First-principles data

formula, symmetry, case, experiment, functional, volume per atom [Å3/atom]
Sn3Si5, R3m, -, -, r²SCAN, 25.3
Ba2AgAuBi2, P-6m2, -3% uniaxial strain along [0001], -, DFT-LDA, 30.1
TaReSi, Ima2, +0.5% biaxial strain in the (100) plane, -, GGA-PBEsol, 14.8
L12 Pt3Ga, Pm-3m, -, Pt3Ga (P4/mbm): volume 14.76 Å³/atom (diffraction), GGA-PBEsol, 14.7
A-type Sc2O3, -, -, "Sc2O3 (Ia-3): volume 11.89 Å³/atom (296 K, diffraction)", PET-OMat-S (machine-learned potential), 11.3
Pb2ZrTiO6, Cm, -, -, BLYP, 14.9
SnSiGe2O8, P-1, -, -, rigid-ion Morse (force field), 9.7
CdZn4S4Se, R3m, -3.6% uniaxial strain along [11-20], -, MACE-MPA-0 (machine-learned potential), 21.7
Ga2B3N4P, R3m, -, -, PBE+D3(BJ), 9.1
NbP, P-6m2, -, -, WC, 15.7
Ti4Al2CO, P-3m1, -, -, MACE-MPA-0 (machine-learned potential), 13.4
PAsO4, Pnma, -0.8% biaxial strain in the (001) plane, unstrained PAsO4 (Pnma): volume 12.71 Å³/atom (diffraction), PBE+D3(BJ), 12.9